We ran DFT-r2SCAN on orthorhombic Nb3C2 (No. 70) and found that its volume is 13.1 Å3/atom.
When trigonal Mn2Fe3Al4 (No. 164) (nonmagnetic calculation) is calculated with DFT-r2SCAN, the volume is 11.6 Å3/atom.
When tetragonal CoSn2 (No. 140) is calculated with DFT-r2SCAN, the volume is 18.2 Å3/atom. Experiment gives CoSn2 (I4/mcm) a volume of 18.42 Å³/atom (diffraction).
When PbSb2O6 (Pnma) (no spin) is calculated with DFT-r2SCAN, the volume is 13.3 Å3/atom. As measured, PbSb2O6 (P-31m) has a volume of 14.54 Å³/atom (diffraction).
When hexagonal ScP (No. 194) is calculated with DFT-r2SCAN, the volume is 19.1 Å3/atom. In the lab, ScP (Fm-3m) shows a volume of 18.74 Å³/atom (diffraction).
We ran r2SCAN+rVV10 on orthorhombic Na2MgBr4 (No. 55) and found that its volume is 26.1 Å3/atom.
When Ca16Mg7WBi16 (P1) is calculated with r2SCAN+rVV10, the volume is 30.7 Å3/atom.
When orthorhombic CaPbO3 is calculated with DFT-r2SCAN, the volume is 13.7 Å3/atom.